Sn2GeC in P-6m2 by r²SCAN → atomic volume 23.2 A^3/atom
HfZr2TiO8 in C222, (010) biaxial strain, ε = -3% by LDA → atomic volume 12.9 A^3/atom
V6CrGe in Pm-3, under uniaxial strain of +2.4% in the [001] direction by SCAN → atomic volume 13.0 A^3/atom
wurtzite HgS in P63mc by TM → atomic volume 26.0 A^3/atom; vs observed: HgS (F-43m): volume = 25.05 Å³/atom (diffraction)
Pb4S3Te in C2/m by CHGNet 0.3.0 (machine-learned potential) → atomic volume 29.2 A^3/atom
FeCoPt4Ni4 in P4mm by PBEsol → atomic volume 12.5 A^3/atom
Zr2C3 in Cmcm by PBEsol → atomic volume 11.3 A^3/atom
PdCo3GeSi3 in R3 by MS-B86bl → atomic volume 11.7 A^3/atom
SnGe in P63mc by GFN1-xTB (tight binding) → atomic volume 28.3 A^3/atom
C10H8N2S2 in P21/c, at 0.5 GPa by rVV10 → atomic volume 10.2 A^3/atom; vs observed: C10H8N2S2 (P21/c) at ambient pressure: volume = 10.94 Å³/atom (153 K, diffraction)
Fe2Co3Pt4 in C2/m by PBEsol → atomic volume 12.9 A^3/atom
HgB2GeO6 in R-3, (11-20) biaxial strain, ε = -1.5% by PET-OMAD-S (machine-learned potential) → atomic volume 9.8 A^3/atom
Ti5Pb in Cmmm by r²SCAN → atomic volume 18.2 A^3/atom
Mn4CoIr3 in I4/mmm by r²SCAN → atomic volume 13.4 A^3/atom
AgCrTe2 in Cm by r²SCAN (remark: not the ground state) → atomic volume 26.2 A^3/atom
HfZr3Mo2Si4 in Cm by r²SCAN → atomic volume 17.0 A^3/atom
RbMgAgTe2 in I-4m2 by PBEsol+D3(BJ) → atomic volume 29.0 A^3/atom
K2TaNbO6 in Cm by BEEF-vdW → atomic volume 13.5 A^3/atom
Ba2MgB2O6 in R-3m by r²SCAN → atomic volume 12.4 A^3/atom; vs observed: volume = 12.38 Å³/atom (diffraction)
Fe2OTeCl2 in Pmmn, at 1 GPa by rVV10 → atomic volume 18.8 A^3/atom
Sc8In2AlGa in Imm2 by r²SCAN → atomic volume 22.0 A^3/atom
Hf4ZrRh in P4/mmm, +1% uniaxial strain along [001] by PBEsol → atomic volume 20.0 A^3/atom
WP in P63/mmc by mBEEF → atomic volume 14.0 A^3/atom; vs observed: WP (Pnma): volume = 14.39 Å³/atom (diffraction)
Mn2CoIn in F-43m, (001) biaxial strain, ε = +3.6% by WC (remark: doubtful) → atomic volume 13.7 A^3/atom